Calculated properties

Compound & Space group & System & Theory & Remark & Result & experiment \\
\hline
(11-20)-oriented trigonal ZrTaCN surface & P3m1 & thickness t = 6.3 Å & GGA-PBE & - & surface formation energy 2.85 J/m² & - \\
(010)-oriented orthorhombic TiGeO4 surface & Cmmm & thickness t = 6.4 Å & MACE-MPA-0 (machine-learned potential) & - & surface formation energy 0.58 J/m² & - \\
(100)-oriented tetragonal ordered In0.25Ga0.25Al0.5N surface & I-4 & thickness t = 6.9 Å & HSE06@PBE & - & E_vac − E_VBM 5.50 eV & - \\
monoclinic ordered Sn0.5GeSi1.5N4 & C2 & neutral Si vacancy defect (site 2 of 2), periodic cell with 28 atoms & r²SCAN & doubtful & largest on-site spin moment 0.582 μ_B & - \\
Ge2Si3C3Sn2 & R3m & As substituting for Sn (3-fold site), 1 in 8 & GGA-PBE & - & density of electronic states g(E) within roughly 0.4 eV on either side of the Fermi level 0.159 states/eV per atom & - \\
orthorhombic Li4CaPbTa4O14 & Cmmm & - & GGA-PBEsol & - & mean Ca–neighbor distance (12 nearest neighbors) 2.738 Å & - \\
WAsBr & - & two-dimensional (2D) nanosheet, +2% in-plane biaxial strain & vdW-DF-cx & doubtful & electron affinity 5.28 eV & - \\
hexagonal CdIn3 & P63/mmc & - & GGA-PBEsol & - & V/N 25.0 Å^3/atom & - \\
Hg2Mg5ZnS4Te4 & P1 & - & TPSS & doubtful: it includes the strain energy of another functional's geometry & energy of mixing ΔE_mix (reference states: HgZn3S2Te2 and HgMg3S2Te2, both in space group Cm) 15.13 meV per atom & - \\
Sr2ZrTiO6 & I4/m & N substituting for O (6-fold site), 16.7% N & mBJ & - & total spin moment per cell 1 μ_B; largest on-site spin moment 0.705 μ_B & - \\
tetragonal ordered PbZr0.5Ti0.5O3 & I4mm & - & GGA-PBE & doubtful & density 7.663 g/cc; lattice parameter c 8.659 Å; average distance from Ti to the nearest atom 1.803 Å; average distance from Zr to the nearest atom 1.931 Å & - \\
hexagonal Hf3Rh3SiGe2 & P-6 & - & GGA-PBEsol & - & density 11.83 g/cc; mean nearest-neighbor separation 2.554 Å; unit cell dimension a 6.495 Å; lattice parameter c 3.908 Å; mean Ge–neighbor distance (9 nearest neighbors) 2.655 Å; mean Si–neighbor distance (9 nearest neighbors) 2.629 Å & - \\
tetragonal RbGa3 & I-4m2 & - & GGA-PBE & - & formation enthalpy -0.16 eV per atom & - \\
monoclinic MoSeTe & Cm & two-dimensional (2D) nanosheet, 2 layers thick & vdW-DF & doubtful & electron affinity 3.79 eV & - \\
orthorhombic WCuAl4 & Cmme & - & EAM (force field) & doubtful: it relaxed to a cell whose proportions differ from the given one's by over 8% & V/N 17.9 Å^3/atom & - \\
trigonal PtS2 & P-3m1 & two-dimensional (2D) nanosheet, 3 layers thick & LDA+SOC & - & electron affinity 5.07 eV & - \\
(110)-oriented orthorhombic CoNiSi2 surface & Pmm2 & thickness t = 8.7 Å & GGA-PBE & - & net magnetic moment μ 0.00 μB/atom & - \\
cubic LiRhAl2 & Fm-3m & - & LAK & - & density of electronic states g(E) within roughly 0.4 eV on either side of the Fermi level 0.356 states/eV per atom & - \\
trigonal ordered In0.5Al0.5N & P3m1 & neutral N vacancy defect (next to 1 Al and 3 In), pure-element reservoirs, 36-atom supercell & r²SCAN+D3(BJ) & doubtful: it includes the strain energy of another functional's geometry & formation enthalpy 2.54 eV & - \\
In2Ga2SbP3 & R3m & - & PET-MAD-S 1.6 (machine-learned potential) & - & formation enthalpy -0.29 eV per atom & - \\
Zr4S6TeSe & - & sheet & HSE & - & E_vac − E_VBM 5.93 eV & - \\
vacancy-ordered double perovskite Cs2TeCl6 & Fm-3m & (111) surface, 6.2 Å film & GGA-PBEsol & - & electron affinity 3.31 eV & - \\
wurtzite BP & P63mc & (10-10) surface, 8.3 Å film & PET-OMAD-S (machine-learned potential) & - & surface formation energy 1.74 J/m² & - \\
(010)-oriented orthorhombic CoNiAlAs surface & Pmc21 & thickness t = 11.4 Å & AM05 & - & vacuum work function 4.12 eV & - \\
tetragonal Ba2Mg4Pb3Sb & P-4m2 & - & GGA-PBEsol & - & V/N 29.6 Å^3/atom & - \\
orthorhombic NaGaBr4 & Cmcm & - & DFT-LDA & doubtful: it includes the strain energy of another functional's geometry & formation enthalpy -1.32 eV per atom & - \\
orthorhombic GeS & Pnma & sheet, 4 layers & r²SCAN & - & calculated band gap E_g 1.54 eV & GeS (Pnma): band gap 1.6 eV (nanostructure, 60 layers, absorption edge) \\
monoclinic Pt5Cu3Al2 & C2/m & Pb incorporated on the Pt sublattice (next to 6 Cu and 6 Pt), substitution level 1/15 & GGA-PBEsol & - & unit cell dimension a 4.859 Å; b 14.04 Å; lattice parameter c 4.449 Å; ⟨d⟩ from the doped site to its 12 NNs 2.780 Å; relative change in volume per atom 2.221 % & - \\
ZrTiSi2 & Pmn21 & (100) surface, 7.5 Å film & GGA-PBE & - & density of electronic states g(E) within roughly 0.2 eV on either side of the Fermi level 0.600 states/eV per atom & - \\
monoclinic BaHgPb & C2/m & - & GGA-PBEsol & doubtful & density of electronic states g(E) within roughly 0.2 eV on either side of the Fermi level 0.237 states/eV per atom & - \\
Rb2SnClI5 & I4mm & - & AM05 & doubtful & directionally averaged hole effective mass (harmonic mean) 0.943 m₀ & - \\
cubic Na3SbSe4 & - & - & r²SCAN+D4 & doubtful: it includes the strain energy of another functional's geometry & formation enthalpy -0.87 eV per atom & - \\